crystal; space group; system; experiment; functional; remark; result
ZrVI6; P-31m; -; -; DFT-r2SCAN; "not the ground state; doubtful: it includes the strain energy of another functional's geometry"; formation energy per atom -1.19 eV/atom
BeCuAgGeTe4; I-4; -; -; DFT-HSE06; -; "polycrystalline transverse sound velocity 2.012 km s⁻¹; elastic-constant Debye temperature TD 222.3 K"
BaGe2Sn3; P6/mmm; -; -; DFT-PBEsol; -; volume 27.5 Å³ per atom
FeSi-type RuSi; P213; -2% biaxial strain in the (111) plane; -; PET-MAD-S 1.6 (machine-learned potential); without LO-TO splitting; highest phonon wavenumber at q = 0 (without LO–TO splitting) 423 cm⁻¹
aluminium arsenate; I-4; (001) plane strained biaxially by +3%; unstrained AlAsO4 (trigonal, P3121): refractive index 1.596 (at 589.6 nm); HSE06+BSE; -; "binding energy of the lowest Q = 0 exciton 1.918 eV; energy of the first bright exciton 5.409 eV; refractive index at 589 nm including excitonic effects 1.577"
Y4Ga2O; I4/mmm; -; -; DFT-PBEsol; -; bulk modulus 78 GPa
ZrMnZn4; F-43m; -; -; DFT-r2SCAN; without LO-TO splitting; highest phonon wavenumber at q = 0 (without LO–TO splitting) 312 cm⁻¹
SrLa2S2F4; I4/mmm; (001) plane strained biaxially by +1%; -; evGW@r²SCAN; -; calculated band gap 4.53 eV
BaN2; I4/mmm; on the lattice of SrN2; -; MS-B86bl; -; "DOS within ~0.2 eV of EF 0.494 states/eV per atom; Fermi velocity averaged over the Fermi surface 6.094 10⁵ m/s"
CSi4; C2/m; -; -; DFT-PBEsol; -; volume 15.5 Å³ per atom
Sc3BiSe4Cl4; Cm; -; -; r²SCAN+D3(BJ); -; formation energy per atom -1.82 eV/atom
TiNbCN; P4mm; -; -; DFT-r2SCAN; -; DOS within ~0.2 eV of EF 0.403 states/eV per atom
NbNi6Ge; P-6m2; -; -; DFT-PBEsol; -; bulk modulus 224 GPa
RbGeSbBr6; P312; -; -; DFT-r2SCAN; -; volume 38.5 Å³ per atom
BaMg4Ga2Sn; P4/mmm; -; -; DFT-PBEsol; -; volume 25.2 Å³ per atom
NaOsO3; R-3c; -; NaOsO3 (perovskite, Pnma): ordered moment 1 μB (for Os); PBEsol+SOC; -; "largest local magnetic moment (spin contribution) 0.514 Bohr magnetons; largest orbital moment magnitude on any atom 0.020 Bohr magnetons"